{"compound": "HfNb2VC4", "space_group": "R3m", "system": "neutral C vacancy (next to 3 Hf and 3 Nb), 32-atom cell", "method": "r2SCAN+SOC", "density of electronic states g(E) within roughly 0.4 eV on either side of the Fermi level [states/eV per atom]": 0.392}
{"compound": "cubic Co (cobalt metal)", "space_group": "Fd-3m", "experiment": "Co (P63/mmc): density 8860 kg/m³ (at STP)", "method": "PBE", "a-axis length [angstrom]": 6.510, "mass per unit volume [g/cm^3]": 8.511, "mean nearest-neighbour distance [angstrom]": 2.434, "minimum interatomic distance [angstrom]": 2.302}
{"compound": "2H-tungsten(IV) telluride", "space_group": "P6_3/mmc", "system": "ultrathin sheet, 1L nanosheet", "method": "rVV10", "cleaving energy [J/m²]": 0.5}
{"compound": "2H-tungsten(IV) sulfide", "system": "ultrathin sheet, 3 ML", "experiment": "WS2 (R3m): ionisation energy 5.74 eV (film, 1 layer)", "method": "PBE0@PBE", "ionization potential [eV]": 5.8}
{"compound": "B2 ZnTi", "space_group": "Pm-3m", "system": "neutral V_Ti, supercell size: 32 atoms, chemical potential limit: Zn-rich", "method": "MACE-MPA-0 (machine-learned potential)", "E_f [eV]": 1.2}
{"compound": "YGe2NbO8", "space_group": "I-4", "system": "neutral Ge vacancy (site 2 of 2), 24-atom cell", "method": "vdW-DF-cx", "net spin magnetization integrated over the cell [μB]": 4, "maximum spin magnetic moment on a single atom [μB]": 0.636}
{"compound": "IrCuAl2", "space_group": "P4/mmm", "system": "(110) surface, 12.6 Å film", "method": "LDA", "remark": "doubtful: it includes the strain energy of another functional's geometry", "surface energy γ [J/m²]": 1.7}
{"compound": "rhombohedral InHg", "space_group": "R-3m", "system": "Si_In, 12.5% Si doping, +2.4% biaxial strain in the (0001) plane", "method": "PBEsol", "a-axis length [angstrom]": 3.683, "cell parameter along the c axis [angstrom]": 12.43, "mean dopant-site bond length (CN = 6) [angstrom]": 2.813, "volume change per atom [%]": -3.053}